Formula & Space group & Case & Method & Remark & Result & lab value \\
\hline
ScTiO2(BO3) & Cc & (111) surface & r²SCAN & - & surface energy 0.90 J/m2 & - \\
La2CuFeO6 & R-3 & - & Meep, on r2SCAN+U with the gap of HSE06 & - & wire-grid polarizer extinction ratio at 365 nm 5.3 dB; wire-grid transmission for the passed polarisation at 365 nm 75 % & - \\
LiAgIn2S4 & I-4 & - & r2SCAN+rVV10 & - & D_calc 4.20 g/cm^3; E_compound − E_competing phases 0 meV atom⁻¹; cohesive energy per atom 3.64 eV atom⁻¹ & - \\
CsAgIn2Te3Se & C2/c & temperature: 300 & Boltzmann equation in PET-MAD, on a structure that the potential relaxed and DFT didn't & - & wave-like tunneling fraction of κ_L at room temperature from the Boltzmann transport equation with a machine learning potential 44.38 %; fractional four-phonon scattering rate Γ_4/Γ_tot of heat-carrying phonons at room temperature from the Boltzmann transport equation (BTE) using an ML interatomic potential 23.4 %; phonon mean free path at 50% cumulative lattice thermal conductivity at room temperature (BTE, machine-learning potential) 23.5 nm; κ_ph(300 K) along a from Boltzmann transport with a machine-learned force field 0.37 W m⁻¹ K⁻¹; MLIP-based phonon thermal conductivity in the b direction at room temperature from Boltzmann transport theory 0.34 W m⁻¹ K⁻¹; c-axis lattice thermal conductivity at room temperature from the Boltzmann transport equation with a machine-learned potential 0.23 W m⁻¹ K⁻¹ & - \\
Ge3SiO8(110) & P-42_1m & - & r²SCAN & - & surface energy 1.17 J/m2 & - \\
PaCoGe & P6_3mc & - & r²SCAN & - & lattice thermal conductivity along the a axis at room temperature from the Boltzmann transport equation with r2SCAN 1.89 W m⁻¹ K⁻¹; κ_L along b at room temperature (r2SCAN, phonon BTE) 1.89 W m⁻¹ K⁻¹; lattice thermal conductivity κ_L in the c direction at room temperature from the phonon BTE with the r2SCAN functional 2.52 W m⁻¹ K⁻¹; κ-weighted median phonon MFP (r2SCAN, BTE, 300 K) 9.9 nm; isotopically pure average lattice thermal conductivity at room temperature (r2SCAN, BTE) 2.11 W m⁻¹ K⁻¹; 4ph scattering rate Γ_4ph normalised by the total rate for heat-carrying modes at room temperature (BTE with r2SCAN force constants) 9.0 % & - \\
Ca3TiN3 & P63/m & - & a learned potential, on a structure that the potential relaxed and DFT didn't & - & MLIP-relaxed volume (no DFT relaxation) 17.07 Å³ per atom; ΔE_f with both energy and relaxation from an ML potential instead of DFT -1.054 eV atom⁻¹; energy relative to competing phases from a machine-learning potential, on a geometry optimized with the potential but not with DFT 158 meV atom⁻¹ & - \\
ZnH2(310) & P4_2/mnm & - & r²SCAN & perhaps lowered by a distortion & surface energy 0.33 J/m2 & - \\
KTlSc3Te6 & C2 & spin-orbit: if heavy & the Boltzmann equation for a metal (r2SCAN, scaled by Ziman's formula, with PBEsol's spin-orbit correction) & - & r2SCAN Ziman electron-phonon resistivity at 77 K, SOC-corrected where applicable 14.35 μΩ·cm & - \\
MnSeO3 & Pnma & - & r2SCAN+U & - & incompressibility 88 GPa & - \\
AlSi4C4N(11-20) & R3m & - & r²SCAN & - & ionisation energy 5.07 eV & - \\
Ca3Cu2Zn2P4 & P-3m1 & temperature: 300, bands: hse06, carriers: electrons, doping: 19 & strained cells' stresses (r2SCAN) & - & P-wave modulus M as provided to AMSET 150 GPa & - \\
Na2ZnSnS4 & Pc & spin-paired calculation & r2SCAN+rVV10 & - & heat of formation -0.98 eV atom⁻¹ & - \\
diamond cubic Si & Fd-3m & - & Boltzmann equation in r2SCAN & - & proportion of κ_L due to wave-like phonon tunnelling at room temperature (Boltzmann equation, r2SCAN) 0.52 %; anisotropy factor κ_lat(max)/κ_lat(min) at room temperature from the BTE with the r2SCAN meta-GGA 1.00; r2SCAN BTE phonon thermal conductivity κ_ph in the direction of poorest heat conduction at room temperature 159.71 W m⁻¹ K⁻¹; mean relative spectral width of the phonon modes at room temperature from Boltzmann transport theory at the r²SCAN level 0.28 %; r²SCAN-calculated mean κ_ph at room temperature 159.71 W m⁻¹ K⁻¹ & thermal conductivity 150 W/(m K) (diamond cubic, 300 K) \\
NiPtS2 & Pmmm & temperature: 300 & Boltzmann equation in PET-MAD, on a structure that the potential relaxed and DFT didn't & - & mean phonon thermal conductivity κ_ph at room temperature from the Peierls-Boltzmann equation with a learned interatomic potential 44.90 W m⁻¹ K⁻¹; lattice thermal conductivity (LTC) along the highest-LTC direction, MLFF-based BTE, 300 K 58.27 W m⁻¹ K⁻¹; lowest principal lattice thermal conductivity (LTC) at room temperature from a phonon BTE calculation with a machine learning potential (MLP) 33.96 W m⁻¹ K⁻¹; MLIP-based Boltzmann-transport lattice thermal conductivity anisotropy (highest/lowest direction) at room temperature 1.72; average isotopically pure lattice thermal conductivity at room temperature (BTE, machine-learning potential) 46.81 W m⁻¹ K⁻¹; mode-averaged relative phonon linewidth ⟨Γ/ω⟩ (MLFF + BTE, 300 K) 0.42 % & - \\
Er3Al5O12 & Ia-3d & - & PBE0, of the electrons alone, at long wavelengths & - & birefringence δ 0.000; refraction index 1.812 & refractive index 1.8522 (at 589 nm) \\
HfZrO4 & Cmmm & - & PBE0, of the electrons alone, at long wavelengths & - & birefringence δ 0.124; refraction index 2.047 & - \\
FeSbO3 & Cmc2_1 & - & r2SCAN+U, at 0 K, by one route & - & P_s 138.9 μC/cm2 & - \\
Lu4TiSn3O14 & R-3m & - & r²SCAN & - & heat of formation -2.99 eV atom⁻¹ & - \\
Sr2BiCdO6 & P2_1/c & - & r²SCAN & - & G-modulus 27 GPa; elastic modulus (E) 75 GPa & - \\
Mg2Fe3Si3N8 & P-4 & - & r²SCAN & - & G-modulus 94 GPa; elastic modulus (E) 242 GPa & - \\
Hf6InSb(211) & Pm-3 & - & r²SCAN & - & work function Φ 3.73 eV & - \\
Ga3SiAs3 & R3 & - & r²SCAN & - & magnetic moment per atom 0.00 μ_B/atom & - \\
FeHfTe & F-43m & - & r²SCAN & - & optical dielectric constant calculated with r2SCAN 17.53 & - \\
NbO-type WN & - & - & r²SCAN & - & incompressibility 374 GPa & WN (P-6m2): bulk modulus 342 GPa (powder, hydrostatic volume compression) \\
CuGe & P6_3/mmc & - & r²SCAN & - & calculated band gap 0.00 eV & - \\
TiSe & P6_3/mmc & - & r²SCAN & - & D_calc 6.07 g/cm^3; E_compound − E_competing phases 16 meV atom⁻¹; cohesive energy per atom 4.87 eV atom⁻¹; electronic DOS g(E_F) 0.24 per eV per atom & - \\
LiAlO2 & I-42d & - & r²SCAN & - & incompressibility 103 GPa & - \\
Ca3Mg2Cu2As4 & P-3m1 & - & r²SCAN & - & heat of formation -1.02 eV atom⁻¹ & - \\
Pb7Bi4Se13 & C2/m & - & r2SCAN+rVV10 & - & average volume per atom 29.1 Å³ per atom & volume 28.43 Å³/atom (100 K, diffraction) \\
Cu4In2Sn & Cmcm & - & r²SCAN & - & incompressibility 98 GPa & - \\
Ba4Bi2Cd2O10(O2) & Amm2 & - & r2SCAN+rVV10 & - & D_calc 7.31 g/cm^3; E_compound − E_competing phases 113 meV atom⁻¹; cohesive energy per atom 4.40 eV atom⁻¹; electronic DOS g(E_F) 0.14 per eV per atom & - \\